First-principles data

According to DFT-r2SCAN, V2Nb2C3 (vanadium niobium carbide) (No. 12) has a V/N of 11.2 Å³ per atom.

According to DFT-r2SCAN, LaLi2BiS4 (P2/m) has a formation energy of -1.48 eV/atom.

According to DFT-r2SCAN, W6Os7 (R-3m) has a formation energy of 0.22 eV/atom.

According to SevenNet-l3i5 (machine-learned potential), Cu2CdSiSe3Te (Cm) (at 0.5 GPa) has a V/N of 24.2 Å³ per atom.

According to DFT-PBEsol, Hg3SeTe2 (No. 119) (under 4 GPa) (remark: without LO-TO splitting) has a highest-frequency Γ mode without LO–TO splitting of 172 1/cm.

At the PET-OMAD-S (machine-learned potential) level, Mo3CAs (No. 63) (remark: without LO-TO splitting) shows a highest-frequency Γ mode without LO–TO splitting of 798 1/cm.

At the PBEsol+D3(BJ) level, La2GeBr2 (No. 164) (+3.38% shear deformation between [1-100] and [11-20]) shows a calculated smallest direct gap of 0.235 eV.

According to MACE-MPA-0 (machine-learned potential), HfVSi4C6 (No. 8) has a formation energy of -0.03 eV/atom.

At the DFT-r2SCAN level, MgBeZn2Se4 (magnesium beryllium zinc selenide) (No. 121) shows an electron band mass of 0.18 m0.

According to DFT-PBEsol, Co6Ga5Ge (cobalt gallium germanide) (No. 65) (spin-restricted) has a V/N of 11.6 Å³ per atom.

At the DFT-r2SCAN level, MgZnSe2 (P3m1) shows an electron band mass of 0.16 m0.

According to PET-MAD-S 1.6+D3(BJ) (machine-learned potential), Fr2SnH6 (P-3m1) (remark: without LO-TO splitting) has a highest-frequency Γ mode without LO–TO splitting of 1586 1/cm.

According to DFT-r2SCAN, Mg2Cd2ZnO5 (magnesium cadmium zinc oxide) (No. 8) (remark: doubtful) has a hole effective mass (harmonic mean over directions) of 0.824 m0.

At the DFT-HSE06 level, an isolated sheet of CoI2 (cobalt iodide) (same cell size and shape as CdI2) shows a magnetic moment of 1.00 μB per atom.

At the vdW-DF-cx level, TiNbCu4Al2 (P4/mmm) (+2% biaxial strain in the (001) plane) shows a near-Fermi-level density of states (DOS, window half-width ≈ 0.4 eV) of 0.621 states/eV per atom, an electron spin polarization in an energy window around E_F of 1.83 % and a largest atomic spin magnetic moment of 0.594 μB.

According to r2SCAN+D3(BJ)-ATM, 2H-TaS2 has a V/N of 19.5 Å³ per atom. In the lab, it shows a volume of 19.18 Å³/atom (diffraction).